Computed values

Calculations on a Nb5Ge3B(021) slab (space group Pnma, #62) with r2SCAN meta-GGA yield a work function of 4.2 eV.

With r2SCAN meta-GGA, we obtain for a LaYCu4(311) slab (space group C2/m, #12) a work function of 3.2 eV.

With r2SCAN meta-GGA, we obtain for the (131) surface of HfZr2C2 (space group C2/c) a work function of 3.5 eV.

With r2SCAN meta-GGA, we obtain for the (221) surface of ZrTc (space group Pm-3m) a work function of 3.8 eV.

With r²SCAN+rVV10, we obtain for a HgTlIn2P4(103) slab (space group I-42m, #121) a work function of 5.0 eV.

Calculations on a PaV2Si2C(101) slab (space group P4/mmm, #123) with r2SCAN meta-GGA yield a work function of 4.3 eV.

With r2SCAN meta-GGA, we obtain for the (110) surface of AuIn2 (space group Fm-3m) a work function of 4.3 eV.

With r²SCAN+rVV10, we obtain for a ScGa2As2Te2(0001) slab (space group P-3m1, #164) a work function of 5.3 eV.

With r2SCAN meta-GGA, we obtain for a ThIr(010) slab (space group Cmcm, #63) a work function of 3.9 eV.

With r2SCAN meta-GGA, we obtain for the (116) surface of ZrGa2 (space group I41/amd) a work function of 4.3 eV.

With DFT (PBEsol), we obtain for a Ba2PtAu2(010) slab (space group Cmcm, #63) a work function of 1.8 eV.

Calculations on the (0001) surface of Pb4Hf9N6 (space group R-3m) with r2SCAN meta-GGA yield a work function of 4.5 eV.

With r2SCAN meta-GGA, we obtain for an Y2BiO(110) slab (space group P4/nmm, #129) a work function of 2.7 eV.

Calculations on an orthorhombic platinum monogermanide(101) slab with r2SCAN meta-GGA yield a work function of 5.0 eV.

Calculations on an ErCo3Si2(121) slab (space group Imma, #74) (NM calculation) with r2SCAN meta-GGA yield a work function of 4.2 eV.

Calculations on a Sc2VRe3(01-12) slab (space group R-3m, #166) with r2SCAN meta-GGA yield a work function of 3.9 eV.

Calculations on a ZrNbGe(001) slab (space group P4/nmm, #129) with r2SCAN meta-GGA yield a work function of 2.8 eV.

With r2SCAN meta-GGA, we obtain for the (111) face of Ta2C (tantalum hemicarbide) (space group Pbcn, #60) a work function of 3.7 eV.

With r²SCAN+rVV10, we obtain for the (0001) face of NbSe2 (niobium diselenide) (space group P-62c, #190) a work function of 5.6 eV. Experiment gives NbSe2 (P63/mmc) a work function of 5.9 eV.

With r2SCAN meta-GGA, we obtain for the (112) surface of ScTaAl2 (space group I4/mmm) a work function of 4.2 eV.

Calculations on a La2ZrBe4(0001) slab (space group R-3m, #166) with r²SCAN+rVV10 yield a work function of 2.9 eV.

With DFT (PBEsol), we obtain for an antiperovskite Ni3ZnN(110) slab (NM calculation) a work function of 4.8 eV.

With r2SCAN meta-GGA, we obtain for a SrCaPd(201) slab (space group Pnma, #62) a work function of 2.7 eV.

Calculations on an Y5Pt2In4(010) slab (space group Pbam, #55) with r2SCAN meta-GGA yield a work function of 3.5 eV.